First-principles data

Within r²SCANh, GeS$_2$ (germanium(IV) sulfide) (Pnnm, No. 58) (constrained to the PbS$_2$ lattice) is found to have a calculated bandgap of 1.19 eV. Experimentally, unstrained GeS2 (phase not stated) has a band gap of 3.4 eV. RbYSSe (R3m, No. 160) was studied in DFT-r2SCAN, where its calculated bandgap equals 2.46 eV. RbErTe2 (R-3m) (on the lattice of KErTe2) was studied in DFT-HSE06 (remark: doubtful), where its calculated bandgap equals 1.98 eV. RaCd2As2 (P-3m1) was studied in DFT-HSE06, where its calculated bandgap equals 0.65 eV. HfSeTe (P3m1, No. 156) (+1% (0001) biaxial strain) was studied in HSE12s, where its calculated bandgap equals 0.45 eV. Mg$_6$GaSn (P4/mmm, No. 123) was studied in DFT-r2SCAN, where its calculated bandgap equals 0.00 eV. Nb$_2$Pt (I4/mcm, No. 140) (pressurized to 3 GPa) was studied in WC, where its calculated bandgap equals 0.00 eV. As measured, Nb2Pt (P42/mnm) at ambient pressure has a band gap of 0 eV (a metal, no gap). InSn (P4/mmm, No. 123) (pressurized to 2 GPa) was studied in DFT-HSE06, where its calculated bandgap equals 0.00 eV. Experiment gives InSn (phase not stated) at ambient pressure a band gap of 0 eV (a metal, no gap). Within r²SCAN0, ZnGaAlSe$_3$Te (P1, No. 1) is found to have a calculated bandgap of 3.50 eV. W$_3$Zn (Pm-3n, No. 223) was studied in HSEsol, where its calculated bandgap equals 0.00 eV. CdZn$_2$O$_3$ (P31m, No. 157) was studied in DFT-HSE06, where its calculated bandgap equals 1.77 eV. Within PBEsol+DMFT, TaNiCo$_2$Cu$_2$ (Imm2, No. 44) is found to have a calculated bandgap of 0.00 eV. Within revM06, In4PAs3 (P-4m2) is found to have a calculated bandgap of 1.83 eV. Within HSE12, ZrTi$_4$NbN$_6$ (P3m1, No. 156) is found to have a calculated bandgap of 0.00 eV. Ta$_2$Nb (C2/m, No. 12) was studied in DFT-HSE06, where its calculated bandgap equals 0.00 eV. Ti$_2$Ge$_5$C$_7$ (R3m, No. 160) was studied in DFT-r2SCAN, where its calculated bandgap equals 1.01 eV. Sb$_4$Se$_4$Br$_3$Cl (Cm, No. 8) was studied in HISS, where its calculated bandgap equals 1.53 eV. AtF$_3$ (Cmcm, No. 63) was studied in DD-r²SCANH, where its calculated bandgap equals 4.26 eV. D022 niobium trialuminide (I4/mmm, No. 139) was studied in WC, where its calculated bandgap equals 0.00 eV. Experiment gives NbAl3 (phase not stated) a band gap of 0 eV (metallic, no gap). InAl$_2$P$_3$ (Imm2, No. 44) (+1.2% (001) biaxial strain) was studied in M05, where its calculated bandgap equals 3.17 eV. NaLi$_3$Be$_2$S$_4$ (Cm, No. 8) was studied in DFT (LDA), where its calculated bandgap equals 3.90 eV. Pb$_3$GeO$_8$ (R-3, No. 148) was studied in DFT-r2SCAN (remark: doubtful: the gap is so narrow that the bands may be crossed or inverted), where its calculated bandgap equals 0.03 eV. Within DFT-HSE06, CaAl$_2$Ge$_2$ (P-3m1, No. 164) (constrained to the YAl$_2$Ge$_2$ lattice) is found to have a calculated bandgap of 0.00 eV. NbO (P4/nmm) (on the lattice of VO) was studied in DFT-HSE06, where its calculated bandgap equals 0.00 eV. When unstrained NbO (phase not stated) is measured, the band gap is 0 eV (a metal, no gap). Within mBEEF, SrPbNb2O8 (C2/m) is found to have a calculated bandgap of 2.86 eV. NiW3B4 (Cm) (+5.4% shear strain between [100] and [010]) was studied in HISS, where its calculated bandgap equals 0.00 eV. Within DD-PBE0, CaO (calcia) (P6$_3$/mmc, No. 194) is found to have a calculated bandgap of 5.84 eV. Experimentally, CaO (Fm-3m) has a band gap of 6.9 eV (direct, optical). Ba$_2$SCl$_2$ (P-3m1, No. 164) was studied in PBE0, where its calculated bandgap equals 5.22 eV. Within SOGGA, CaTiO$_3$ (calcium titanium oxide) (R-3, No. 148) is found to have a calculated bandgap of 3.69 eV. Experimentally, CaTiO3 (orthorhombic perovskite, Pnma) has a band gap of 3.5 eV. Within DFT-PBEsol, InAl2SbAs2 (Immm) is found to have a calculated bandgap of 0.00 eV. YAl3O6 (R3) (+2.25% uniaxial strain along [0001]) was studied in HISS, where its calculated bandgap equals 8.20 eV. Within DFT (LDA), TiRh4Al3 (P4/mmm) is found to have a calculated bandgap of 0.00 eV.